First-principles data

crystal & symmetry & system & method & remark & result & experiment \\
\hline
Ca2Cr2O5 & Pbam & +2% biaxial strain in the (001) plane & optB88-vdW & not the ground state & largest single-site spin moment (m$_{max}$) 2.723 μ_B & - \\
TiNbO4 & I-4m2 & +0.8% biaxial strain in the (001) plane & DFT (PBE) & - & electronic density of states near the Fermi level (within about 0.2 eV) 0.585 states/eV per atom; spin polarization near E$_{F}$ 68.82 %; largest single-site spin moment (m$_{max}$) 0.443 μ_B; strain energy 1.166 meV per atom; average in-plane stress (tensile positive) 2.057 GPa & - \\
W2Se3S & - & sheet & DFT (PBE) & - & conduction-band effective mass 0.36 m0 & - \\
BaAl$_{2}$Si$_{2}$ & Pnma & - & DFT (PBE) & - & cell volume per atom 23.5 Å³ per atom & volume = 23.17 Å³/atom (90 K, diffraction) \\
Cd2SSe & R3m & +1.5% biaxial strain in the (0001) plane & DFT (PBE) & - & conduction-band effective mass 0.08 m0 & - \\
HgZn7SeTe7 & Pm & - & DFT (PBE) & - & theoretical minimum direct band gap 0.442 eV & - \\
In$_{4}$P$_{2}$BiSb & Cm & - & PET-MAD-S 1.6 (machine-learned potential) & - & modulus of rigidity (Hill average) 21.63 GPa; VRH-averaged elastic modulus E 56.49 GPa; ν (Hill average) 0.306; v$_{L}$ (polycrystal) 3.670 km/s; polycrystalline transverse sound velocity 1.942 km/s; Θ$_{D}$ (elastic) 206.1 K & - \\
Si5Ge3 & P-43m & - & DFT (r2SCAN) & - & cell volume per atom 21.0 Å³ per atom & - \\
HfNiSi$_{2}$ & Pmn2$_{1}$ & - & rSCAN & doubtful: it includes the strain energy of another functional's geometry & formation energy from the elements -0.55 eV/atom & - \\
ordered NiSe$_{0.5}$Te$_{0.5}$ & - & 2D sheet, uniaxial strain of +2.4% parallel to the shortest primitive vector & DFT (PBEsol) & - & electronic density of states near the Fermi level (within about 0.2 eV) 0.894 states/eV per atom; strain energy 2.041 meV per atom; in-plane uniaxial stress (+ tensile, − compressive) 1.040 N/m & - \\
ordered WS$_{1.75}$Se$_{0.25}$ & P3m1 & (0001)-plane biaxial strain: +1.6% & PBE+D3(BJ) & - & cell volume per atom 18.2 Å³ per atom & - \\
α-Sr2CrO4 & I4/mmm & - & MACE-MPA-0 (machine-learned potential) & - & cell volume per atom 13.5 Å³ per atom & Sr2CrO4 (Pna21): volume = 14.80 Å³/atom (diffraction) \\
ordered GaTe$_{0.5}$Se$_{0.5}$ & R3m & (0001)-plane biaxial strain: +1% & SevenNet-0+D3(BJ) (machine-learned potential) & without LO-TO splitting & highest optical phonon frequency at Γ 264 cm^-1 & - \\
YSc$_{2}$GaN$_{4}$ & R3m & - & DFT (r2SCAN) & - & min. optical phonon freq. at Γ (imag. as negative) 88.25 cm^-1; average electronic part of the relative permittivity 8.838; mean long-wavelength refractive index 2.973 & - \\
ordered Sn$_{0.25}$Si$_{0.25}$Ge$_{0.5}$ & P$\bar{4}$m2 & +3.6% [001] uniaxial strain & hybrid DFT (HSE06) & - & theoretical minimum direct band gap 0.255 eV & - \\
MnPS$_{3}$ & C2/m & (001)-plane biaxial strain: +1% & rev-vdW-DF2 & - & cell length a 6.053 angstrom; lattice constant b 10.50 angstrom; c-axis length 6.676 angstrom; density 2.987 g/cm3; average nearest-neighbor distance 2.156 angstrom; minimum distance from S to its nearest neighbors 2.049 angstrom & MnPS3 (monoclinic layered, C2/m): a = 6.077, b = 10.55, c = 6.805 Å (powder XRD, on the paper's own axes) \\
Pt3PdGeSi3 & Pm & -1.5% biaxial strain in the (100) plane & DFT (r2SCAN) & - & cell length a 5.742 angstrom; lattice constant b 3.546 angstrom; c-axis length 5.953 angstrom; density 11.63 g/cm3; average nearest-neighbor distance 2.432 angstrom; minimum distance from Si to its nearest neighbors 2.406 angstrom & - \\
GaAl$_{2}$N$_{3}$ & Cm & - & MACE-MPA-0 (machine-learned potential) & - & cell volume per atom 11.0 Å³ per atom & - \\
Mg$_{4}$ZrN$_{4}$ & P$\bar{4}$3m & - & HSEsol & - & theoretical electronic band gap 3.65 eV & - \\
SnSi$_{2}$Ge$_{3}$ & I$\bar{4}$m2 & - & DFT (PBE) & - & formation energy from the elements 0.08 eV/atom & - \\
AgNiPCl & R3m & at the lattice parameters of AgNiPBr & DFT (r2SCAN) & doubtful: the average over energy may be far from the value at the Fermi level itself, and can even change the other way & electronic density of states near the Fermi level (within about 0.2 eV) 0.630 states/eV per atom & - \\
Sn$_{2}$SeO$_{3}$ & R$\bar{3}$m & - & DFT (LDA) & - & conduction-band effective mass 0.27 m0 & - \\
orthorhombic NaH$_{2}$N & - & +3% [001] uniaxial strain & DFT (PBE) & doubtful & directionally averaged hole effective mass (harmonic mean) 2.886 m0 & - \\
ordered Si$_{0.5}$Sn$_{0.5}$ & P6$_{3}$mc & - & DFT (LDA) & - & Θ$_{D}$ (elastic) 321.0 K & - \\